## zinc aluminate spinel [#227]
r²SCAN+rVV10 results
formation enthalpy: -2.9 eV per atom
experiment: formation enthalpy = -2071 kJ/mol (298 K)

## A15 Nb₃Au
r²SCAN results
formation enthalpy: -0.1 eV per atom

## CeCo₃B₂ [#191]
PBE+D3 results
formation enthalpy: -0.5 eV per atom

## dysprosium gallium garnet [#230]
PBE results
formation enthalpy: -2.5 eV per atom

## alpha-ZrCr₂
revPBE results
formation enthalpy: 0.0 eV per atom

## Ir3Ge7-type molybdenum antimonide
r²SCAN, corrected for spin-orbit coupling results
formation enthalpy: 0.0 eV per atom

## cubic Laves phase GdIr₂
r²SCAN results
formation enthalpy: -0.8 eV per atom
experiment: formation enthalpy = -210 kJ/mol, or -0.71 eV/atom (powder, direct synthesis calorimetry)

## Cu3SbSe3 [Pnma]
PBE+D3 results
remark: it relaxed far from the starting structure
formation enthalpy: -0.1 eV per atom
experiment: formation enthalpy = -164 kJ/mol (at 298 K, by electromotive force measurements)